PBEsol predicts that tetragonal Pd5Ag [No. 123] has a phonon-limited basal-plane resistivity at 300 K of 11.18 μΩ cm, a 300 K lattice-scattering resistivity along c of 15.16 μΩ cm, an electron-phonon interaction constant lambda of 0.292 and an electron mean free path at 300 K of 9.049 nm.

r²SCAN gives tetragonal LaNi2P2 [No. 139] (at 5 gigapascals) a phonon-limited basal-plane resistivity at 300 K of 29.61 μΩ cm, a 300 K lattice-scattering resistivity along c of 17.89 μΩ cm, an electron-phonon interaction constant lambda of 0.373 and an electron mean free path at 300 K of 7.532 nm. When LaNi2P2 (I4/mmm) at ambient pressure is measured, the resistivity is 152 μΩ cm (polycrystal, 300 K, four-probe ac).

r²SCAN predicts that tetragonal ordered TaGe0.5Si1.5 [No. 99] has a phonon-limited basal-plane resistivity at 300 K of 9.592 μΩ cm, a 300 K lattice-scattering resistivity along c of 13.57 μΩ cm, an electron-phonon interaction constant lambda of 0.299 and an electron mean free path at 300 K of 13.09 nm. As measured, TaGe0.5Si1.5 (alloy, P6222) has a resistivity of 73 μΩ cm (298 K).

PBEsol gives Y2ScAg [P4mm] (on the lattice of Y2ScZn) a phonon-limited basal-plane resistivity at 300 K of 57.13 μΩ cm, a 300 K lattice-scattering resistivity along c of 124.1 μΩ cm, an electron-phonon interaction constant lambda of 0.680 and an electron mean free path at 300 K of 1.968 nm.